DFT results

tetragonal CuBr (space group I4/m); DFT-HSE06; calculated minimum direct energy gap 1.89 eV; vs lab value: CuBr (zinc blende, F-43m): band gap = 2.91 eV (300 K)
hexagonal LaCl3; r2SCAN0; calculated minimum direct energy gap 6.86 eV; density ρ 3.79 g/cc; E_hull (compound itself excluded from the hull) -470 meV per atom; vs lab value: optical gap = 6.53 eV (10 K, luminescence excitation spectrum), density = 3.8 g/cm³